Simulation summary

SrZnO2 (Pnma) by r²SCAN -> thermal expansion coefficient along the a axis at 300 K 8.3 ×10⁻⁶ K⁻¹, b-axis CTE at 300 K 11.2 ×10⁻⁶ K⁻¹, linear thermal expansion coefficient along the c axis at 300 K 14.5 ×10⁻⁶ K⁻¹
2H-ZnS by r²SCAN -> thermal expansion coefficient along the a axis at 300 K 7.5 ×10⁻⁶ K⁻¹, b-axis CTE at 300 K 7.5 ×10⁻⁶ K⁻¹, linear thermal expansion coefficient along the c axis at 300 K 6.6 ×10⁻⁶ K⁻¹ [lab value: linear thermal expansion coefficient 6.2 10⁻⁶/K (wurtzite 2H, 298 K, average coefficient)]
orthorhombic BeSiN$_2$ (Pna2$_1$, no. 33) by r²SCAN -> thermal expansion coefficient along the a axis at 300 K 3.3 ×10⁻⁶ K⁻¹, b-axis CTE at 300 K 4.2 ×10⁻⁶ K⁻¹, linear thermal expansion coefficient along the c axis at 300 K 3.1 ×10⁻⁶ K⁻¹
Ga$_2$Se$_3$O$_{12}$ (R$\bar{3}$, no. 148) by r²SCAN -> thermal expansion coefficient along the a axis at 300 K 9.9 ×10⁻⁶ K⁻¹, b-axis CTE at 300 K 9.9 ×10⁻⁶ K⁻¹, linear thermal expansion coefficient along the c axis at 300 K 2.1 ×10⁻⁶ K⁻¹
Sb$_4$Te$_3$ (R$\bar{3}$m, no. 166) by r²SCAN+rVV10 -> thermal expansion coefficient along the a axis at 300 K 9.4 ×10⁻⁶ K⁻¹, b-axis CTE at 300 K 9.4 ×10⁻⁶ K⁻¹, linear thermal expansion coefficient along the c axis at 300 K 27.0 ×10⁻⁶ K⁻¹
Sc$_4$Ge$_2$O (I4/mmm, no. 139) by r²SCAN -> thermal expansion coefficient along the a axis at 300 K 0.7 ×10⁻⁶ K⁻¹, b-axis CTE at 300 K 0.7 ×10⁻⁶ K⁻¹, linear thermal expansion coefficient along the c axis at 300 K 39.0 ×10⁻⁶ K⁻¹
α-Si$_3$N$_4$ by r²SCAN -> thermal expansion coefficient along the a axis at 300 K 1.2 ×10⁻⁶ K⁻¹, b-axis CTE at 300 K 1.2 ×10⁻⁶ K⁻¹, linear thermal expansion coefficient along the c axis at 300 K 1.2 ×10⁻⁶ K⁻¹ [lab value: linear thermal expansion coefficient 3.61 10⁻⁶/K (α, in the basal plane, 273 to 1273 K), linear thermal expansion coefficient 3.12 10⁻⁶/K (along c, 293 to 1273 K, high-temperature X-ray powder diffraction)]
chalcopyrite ZnSiAs$_2$ by r²SCAN -> thermal expansion coefficient along the a axis at 300 K 7.7 ×10⁻⁶ K⁻¹, b-axis CTE at 300 K 7.7 ×10⁻⁶ K⁻¹, linear thermal expansion coefficient along the c axis at 300 K 4.1 ×10⁻⁶ K⁻¹
Pt$_2$Te$_3$ (R$\bar{3}$m, no. 166) by r²SCAN+rVV10 -> thermal expansion coefficient along the a axis at 300 K 6.4 ×10⁻⁶ K⁻¹, b-axis CTE at 300 K 6.4 ×10⁻⁶ K⁻¹, linear thermal expansion coefficient along the c axis at 300 K 17.9 ×10⁻⁶ K⁻¹
PbO-type FeSe by r²SCAN+rVV10 -> thermal expansion coefficient along the a axis at 300 K 11.9 ×10⁻⁶ K⁻¹, b-axis CTE at 300 K 11.9 ×10⁻⁶ K⁻¹, linear thermal expansion coefficient along the c axis at 300 K 19.6 ×10⁻⁶ K⁻¹
MnBi$_2$Te$_4$ (R$\bar{3}$m, no. 166) by r²SCAN+rVV10 -> thermal expansion coefficient along the a axis at 300 K 14.3 ×10⁻⁶ K⁻¹, b-axis CTE at 300 K 14.3 ×10⁻⁶ K⁻¹, linear thermal expansion coefficient along the c axis at 300 K 15.9 ×10⁻⁶ K⁻¹
AlB2-type TaB$_2$ by r²SCAN -> thermal expansion coefficient along the a axis at 300 K 3.9 ×10⁻⁶ K⁻¹, b-axis CTE at 300 K 3.9 ×10⁻⁶ K⁻¹, linear thermal expansion coefficient along the c axis at 300 K 13.5 ×10⁻⁶ K⁻¹ [lab value: linear thermal expansion coefficient 5.85 10⁻⁶/K (polycrystal, in the basal plane, 298 to 1023 K, high-temperature X-ray diffraction), linear thermal expansion coefficient 7.14 10⁻⁶/K (polycrystal, along c, 298 to 1023 K, high-temperature X-ray diffraction)]
BaZn2Sn2 (P4/nmm) by r²SCAN -> thermal expansion coefficient along the a axis at 300 K 21.0 ×10⁻⁶ K⁻¹, b-axis CTE at 300 K 21.0 ×10⁻⁶ K⁻¹, linear thermal expansion coefficient along the c axis at 300 K 11.7 ×10⁻⁶ K⁻¹
MnNbSi (P$\bar{6}$2m, no. 189) by r²SCAN -> thermal expansion coefficient along the a axis at 300 K 7.3 ×10⁻⁶ K⁻¹, b-axis CTE at 300 K 7.3 ×10⁻⁶ K⁻¹, linear thermal expansion coefficient along the c axis at 300 K 8.7 ×10⁻⁶ K⁻¹
W$_7$Ta (P4/mmm, no. 123) by r²SCAN -> thermal expansion coefficient along the a axis at 300 K 4.2 ×10⁻⁶ K⁻¹, b-axis CTE at 300 K 4.2 ×10⁻⁶ K⁻¹, linear thermal expansion coefficient along the c axis at 300 K 4.3 ×10⁻⁶ K⁻¹
Ti$_2$NiO$_5$ (Cmcm, no. 63) by r²SCAN+U -> thermal expansion coefficient along the a axis at 300 K 3.2 ×10⁻⁶ K⁻¹, b-axis CTE at 300 K 8.6 ×10⁻⁶ K⁻¹, linear thermal expansion coefficient along the c axis at 300 K 8.6 ×10⁻⁶ K⁻¹
alpha-AlF$_3$ by r²SCAN -> thermal expansion coefficient along the a axis at 300 K 27.0 ×10⁻⁶ K⁻¹, b-axis CTE at 300 K 27.0 ×10⁻⁶ K⁻¹, linear thermal expansion coefficient along the c axis at 300 K 2.6 ×10⁻⁶ K⁻¹
wurtzite ZnO (P63mc) by r²SCAN -> thermal expansion coefficient along the a axis at 300 K 4.2 ×10⁻⁶ K⁻¹, b-axis CTE at 300 K 4.2 ×10⁻⁶ K⁻¹, linear thermal expansion coefficient along the c axis at 300 K 3.1 ×10⁻⁶ K⁻¹ [lab value: linear thermal expansion coefficient 4.31 10⁻⁶/K (in the basal plane, 300 K, handbook value), linear thermal expansion coefficient 2.92 10⁻⁶/K (wurtzite, along c, interferometric and capacitance)]
PtCu$_2$Y$_2$Ba$_3$O$_{10}$ (C2/m, no. 12) by r²SCAN -> thermal expansion coefficient along the a axis at 300 K 11.9 ×10⁻⁶ K⁻¹, b-axis CTE at 300 K 11.3 ×10⁻⁶ K⁻¹, linear thermal expansion coefficient along the c axis at 300 K 6.9 ×10⁻⁶ K⁻¹
β-Li3TaO4 (C2/c) by r²SCAN -> thermal expansion coefficient along the a axis at 300 K 13.6 ×10⁻⁶ K⁻¹, b-axis CTE at 300 K 12.9 ×10⁻⁶ K⁻¹, linear thermal expansion coefficient along the c axis at 300 K 24.0 ×10⁻⁶ K⁻¹
W3MoSe8 (P-6m2) by r²SCAN+rVV10 -> thermal expansion coefficient along the a axis at 300 K 6.6 ×10⁻⁶ K⁻¹, b-axis CTE at 300 K 6.6 ×10⁻⁶ K⁻¹, linear thermal expansion coefficient along the c axis at 300 K 9.9 ×10⁻⁶ K⁻¹
Mo$_3$WSe$_8$ (P$\bar{6}$m2, no. 187) by r²SCAN+rVV10 -> thermal expansion coefficient along the a axis at 300 K 6.9 ×10⁻⁶ K⁻¹, b-axis CTE at 300 K 6.9 ×10⁻⁶ K⁻¹, linear thermal expansion coefficient along the c axis at 300 K 10.0 ×10⁻⁶ K⁻¹
Ga$_2$BaB$_2$O$_7$ (Cmcm, no. 63) by r²SCAN -> thermal expansion coefficient along the a axis at 300 K 6.5 ×10⁻⁶ K⁻¹, b-axis CTE at 300 K 1.6 ×10⁻⁶ K⁻¹, linear thermal expansion coefficient along the c axis at 300 K 12.2 ×10⁻⁶ K⁻¹
MAX-phase GaTi$_2$N by r²SCAN -> thermal expansion coefficient along the a axis at 300 K 8.6 ×10⁻⁶ K⁻¹, b-axis CTE at 300 K 8.6 ×10⁻⁶ K⁻¹, linear thermal expansion coefficient along the c axis at 300 K 6.8 ×10⁻⁶ K⁻¹
CuGeSiP$_3$ (Cm, no. 8) by r²SCAN -> thermal expansion coefficient along the a axis at 300 K 6.3 ×10⁻⁶ K⁻¹, b-axis CTE at 300 K 5.0 ×10⁻⁶ K⁻¹, linear thermal expansion coefficient along the c axis at 300 K 7.4 ×10⁻⁶ K⁻¹
MoLa$_2$O$_6$ (I4$_1$/acd, no. 142) by r²SCAN -> thermal expansion coefficient along the a axis at 300 K 11.6 ×10⁻⁶ K⁻¹, b-axis CTE at 300 K 11.6 ×10⁻⁶ K⁻¹, linear thermal expansion coefficient along the c axis at 300 K 7.5 ×10⁻⁶ K⁻¹
Ga$_3$Sr$_3$SbSi$_2$O$_{14}$ (P321, no. 150) by r²SCAN -> thermal expansion coefficient along the a axis at 300 K 6.1 ×10⁻⁶ K⁻¹, b-axis CTE at 300 K 6.1 ×10⁻⁶ K⁻¹, linear thermal expansion coefficient along the c axis at 300 K 6.5 ×10⁻⁶ K⁻¹
Ba2P2TeO9 (P-1) by r²SCAN -> thermal expansion coefficient along the a axis at 300 K 12.8 ×10⁻⁶ K⁻¹, b-axis CTE at 300 K 13.9 ×10⁻⁶ K⁻¹, linear thermal expansion coefficient along the c axis at 300 K 10.8 ×10⁻⁶ K⁻¹
ZrHf$_3$O$_8$ (P1, no. 1) by r²SCAN -> thermal expansion coefficient along the a axis at 300 K 5.7 ×10⁻⁶ K⁻¹, b-axis CTE at 300 K 6.8 ×10⁻⁶ K⁻¹, linear thermal expansion coefficient along the c axis at 300 K 8.0 ×10⁻⁶ K⁻¹
Al$_2$SrGe$_2$ (P$\bar{3}$m1, no. 164) by r²SCAN -> thermal expansion coefficient along the a axis at 300 K 10.3 ×10⁻⁶ K⁻¹, b-axis CTE at 300 K 10.3 ×10⁻⁶ K⁻¹, linear thermal expansion coefficient along the c axis at 300 K 15.0 ×10⁻⁶ K⁻¹
perovskite YGaO3 (Pnma) by r²SCAN -> thermal expansion coefficient along the a axis at 300 K 5.2 ×10⁻⁶ K⁻¹, b-axis CTE at 300 K 9.7 ×10⁻⁶ K⁻¹, linear thermal expansion coefficient along the c axis at 300 K 9.7 ×10⁻⁶ K⁻¹
HfTiN2 (P4/mmm) by r²SCAN -> thermal expansion coefficient along the a axis at 300 K 8.0 ×10⁻⁶ K⁻¹, b-axis CTE at 300 K 8.0 ×10⁻⁶ K⁻¹, linear thermal expansion coefficient along the c axis at 300 K 5.2 ×10⁻⁶ K⁻¹